First-principles data

formula & space group & system & experiment & theory & atomic volume [Å^3/atom] \\
\hline
BaZrP2 & R-3m & - & - & r²SCAN+SOC & 25.0 \\
Zn2SiO4 & Pbam & - & Zn2SiO4 (R-3): volume = 12.42 Å³/atom (diffraction) & DFT (r2SCAN) & 9.1 \\
CuGa2AsS2 & I-4m2 & - & - & DFT (r2SCAN) & 20.0 \\
Mg4CuGa & I422 & - & - & MS-B86bl & 19.4 \\
MgY2Ni & Cmmm & - & - & DFT (r2SCAN) & 23.5 \\
Nb & Im-3m & - & volume = 18.07 Å³/atom (diffraction) & DFT (LDA) & 17.2 \\
GeSi5 & I-4m2 & at 3 GPa & - & vdW-DF3-opt2 & 20.0 \\
ordered Sn0.5Ge0.3Si0.2 & Cm & - & - & PET-MAD-S 1.6 (machine-learned potential) & 28.3 \\
BaCu2Si2N & Fmmm & - & - & DFT (LDA) & 15.9 \\
In3GaP2Sb2 & Cm & - & - & hybrid DFT (HSE06) & 28.6 \\
K2HgSnSe4 & I-42m & pressure: 1 GPa & K2HgSnSe4 (I-42m) at ambient pressure: volume = 28.27 Å³/atom (diffraction) & WC & 26.8 \\
stannite Cu2CdSiTe4 & I-42m & -1% [100] uniaxial strain & - & PET-MAD-S 1.6 (machine-learned potential) & 28.0 \\
Li2MgCd & Fm-3m & - & - & hybrid DFT (HSE06) & 18.7 \\
Na3TaSe4 & I-42m & - & - & PET-MAD-S 1.6+D3(BJ) (machine-learned potential) & 30.9 \\
MgGeTe2 & R-3m & - & - & AM05 & 26.8 \\
ordered Mg0.4Zn0.6Te & I-4m2 & +0.75% [110] uniaxial strain & - & r²SCAN+D4 & 30.3 \\
SrAlB2O6 & R-3 & - & - & DFT (r2SCAN) & 10.8 \\
Y4RuCu3 & P4/mmm & - & - & DFT-PBEsol & 19.8 \\
Si3CO8 & C2 & - & - & DFT-PBEsol & 14.1 \\
CaTi2Ir3 & P4/mmm & - & - & SCAN+rVV10 & 16.0 \\
Li2In2Se3Te & C2 & - & - & DFT-PBEsol & 27.3 \\
Bi2OS2 & P4/nmm & +3% biaxial strain in the (001) plane & - & PET-MAD-S 1.6+D3(BJ) (machine-learned potential) & 22.5 \\
ordered Al0.5In1.5S3 & Cm & - & - & DFT (r2SCAN) & 29.0 \\
ZrTiPt2Si2 & P-4m2 & biaxial ε_∥ = -3%, (001) plane & - & DFT-PBEsol & 17.2 \\